DFT results

Within DFT-r2SCAN, the Hg_Cd× defect (site 3 of 5) in Cd5Hg2Se7 (space group #1) (28-atom cell) is found to have a calculated widest band gap in the vicinity of the Fermi level of 0.388 eV and a calculated energy gap between occupied and unoccupied states of 0.388 eV.
Within DD-PBE0, the Cu_Sn× defect in CuSn2GaO4 (space group #12) (32-atom cell) is found to have a calculated widest band gap in the vicinity of the Fermi level of 0.928 eV, a calculated energy gap between occupied and unoccupied states of 0.780 eV, a total spin magnetic moment of the cell of 1 μB and a maximum local spin moment of 0.620 μB.
In4Ga2P3As3 (space group #6) was studied in DFT-HSE06, where its calculated widest band gap in the vicinity of the Fermi level equals 0.884 eV and its calculated energy gap between occupied and unoccupied states equals 0.884 eV.
The Ta_Mg defect in magnesium germanium phosphide (space group #122) (25% Ta) was studied in DFT-HSE06, where its calculated widest band gap in the vicinity of the Fermi level equals 0.710 eV and its calculated energy gap between occupied and unoccupied states equals 0.000 eV. Measurements on undoped MgGeP2 (sphalerite, F-43m) find a band gap of 2.0 eV.
The P_Al× defect (site 3 of 6) in Al3P2As (space group #6) (48-atom cell) was studied in DD-RSH-CAM, where its calculated widest band gap in the vicinity of the Fermi level equals 0.875 eV and its calculated energy gap between occupied and unoccupied states equals 0.866 eV.
Within DFT-HSE06, Mo4SSe2Te5 (space group #156) is found to have a calculated widest band gap in the vicinity of the Fermi level of 0.507 eV and a calculated energy gap between occupied and unoccupied states of 0.507 eV.
The As_Sc defect in wolframite-type scandium tantalate (1 in 4) was studied in HLE17, where its calculated widest band gap in the vicinity of the Fermi level equals 3.066 eV and its calculated energy gap between occupied and unoccupied states equals 3.066 eV.
PbGeP2O8 (space group #15) was studied in DD-r2SCANH, where its calculated widest band gap in the vicinity of the Fermi level equals 7.569 eV and its calculated energy gap between occupied and unoccupied states equals 7.569 eV.
Within DFT-HSE06, As substituting for Sn in Cu2HgSnS4 (space group I-42m) (1 in 4) is found to have a calculated widest band gap in the vicinity of the Fermi level of 0.391 eV. Experimentally, undoped Cu2HgSnS4 (I-42m) has a band gap of 0.9 eV (powder, diffuse reflectance).
The V_Al× defect in cesium tetrachloroaluminate (space group #62) (24-atom cell) was studied in DFT-HSE06 (remark: doubtful: the cell, or its vacuum, may be too small for this result), where its calculated widest band gap in the vicinity of the Fermi level equals 2.349 eV and its calculated energy gap between occupied and unoccupied states equals 2.349 eV.
Within GW (G₀W₀@r2SCAN), the Co_Ga defect (4-fold site) in Ca2Ga2O5 (space group #46) (25% Co) is found to have a calculated widest band gap in the vicinity of the Fermi level of 3.159 eV and a calculated energy gap between occupied and unoccupied states of 3.159 eV.
Within SOGGA, the Ir_Sr defect in tetragonal strontium hafnate (1 in 6) is found to have a calculated widest band gap in the vicinity of the Fermi level of 0.906 eV and a calculated energy gap between occupied and unoccupied states of 0.000 eV. As measured, undoped SrHfO3 (cubic perovskite, Pm-3m) has a band gap of 6.1 eV.
The V_S× defect in Y2CS (space group #166) (28-atom cell) was studied in DFT-HSE06, where its calculated widest band gap in the vicinity of the Fermi level equals 0.692 eV and its calculated energy gap between occupied and unoccupied states equals 0.043 eV.
Within DFT-HSE06, the V_Zn× defect (site 4 of 4) in Hg2Zn4STe5 (space group #8) (36-atom cell) is found to have a calculated widest band gap in the vicinity of the Fermi level of 1.155 eV and a calculated energy gap between occupied and unoccupied states of 0.000 eV.
Within HSE12s, the O_i× defect in Rb4AuBr3 (space group #65) (32-atom cell) is found to have a calculated widest band gap in the vicinity of the Fermi level of 3.024 eV and a calculated energy gap between occupied and unoccupied states of 3.024 eV.
Within DFT-HSE06, the Cd_Al× defect in aluminate sodalite Cd4Al6O12S (46-atom cell) is found to have a calculated widest band gap in the vicinity of the Fermi level of 2.957 eV, a calculated energy gap between occupied and unoccupied states of 0.875 eV, a total spin magnetic moment of the cell of 1 μB and a maximum local spin moment of 0.178 μB.
sodium orthothioborate (space group #15) was studied in HSEsol, where its calculated widest band gap in the vicinity of the Fermi level equals 3.571 eV and its calculated energy gap between occupied and unoccupied states equals 3.571 eV.
The Mn_Ti defect in tialite (aluminum titanate) (1 in 6) was studied in DFT-HSE06, where its calculated widest band gap in the vicinity of the Fermi level equals 3.522 eV, its calculated energy gap between occupied and unoccupied states equals 3.522 eV, its total spin magnetic moment of the cell equals 3 μB and its maximum local spin moment equals 2.670 μB.
Within DFT-HSE06, AcFePb2O6 (space group R3) is found to have a calculated widest band gap in the vicinity of the Fermi level of 1.909 eV, a calculated energy gap between occupied and unoccupied states of 1.909 eV and a maximum local spin moment of 4.206 μB.
Within r2SCAN+rVV10, the Ba_Hf defect in CdI2-type hafnium disulfide (1 in 9) is found to have a calculated widest band gap in the vicinity of the Fermi level of 1.318 eV and a calculated energy gap between occupied and unoccupied states of 0.121 eV. Experimentally, undoped HfS2 (P-3m1) has a band gap of 1.96 eV (indirect).
The Bi_W defect in tungsten(VI) oxide (space group #113) (25% Bi) was studied in MGGAC, where its calculated widest band gap in the vicinity of the Fermi level equals 1.531 eV and its calculated energy gap between occupied and unoccupied states equals 0.000 eV. When undoped WO3 (P21/c) is measured, the band gap is 2.7 eV (indirect).
The V_Nb× defect in TaNbO5 (space group #9) (28-atom cell) was studied in HISS, where its calculated widest band gap in the vicinity of the Fermi level equals 4.304 eV, its calculated energy gap between occupied and unoccupied states equals 4.304 eV, its total spin magnetic moment of the cell equals 3 μB and its maximum local spin moment equals 0.842 μB.
Within DFT-HSE06, Al substituting for V in TiVO4 (space group Pca21) (1 in 8) (remark: doubtful: the cells may differ in a second way, such as a distortion that only some of them made, so their differences needn't come from the stated change) is found to have a calculated widest band gap in the vicinity of the Fermi level of 2.405 eV and a calculated energy gap between occupied and unoccupied states of 2.405 eV.
Within r2SCANh, the Vac_O× defect (next to 1 Te and 2 V) in NiTe2V2O10 (space group #2) (30-atom cell) is found to have a calculated widest band gap in the vicinity of the Fermi level of 1.819 eV, a calculated energy gap between occupied and unoccupied states of 1.819 eV, a total spin magnetic moment of the cell of 4 μB and a maximum local spin moment of 1.687 μB.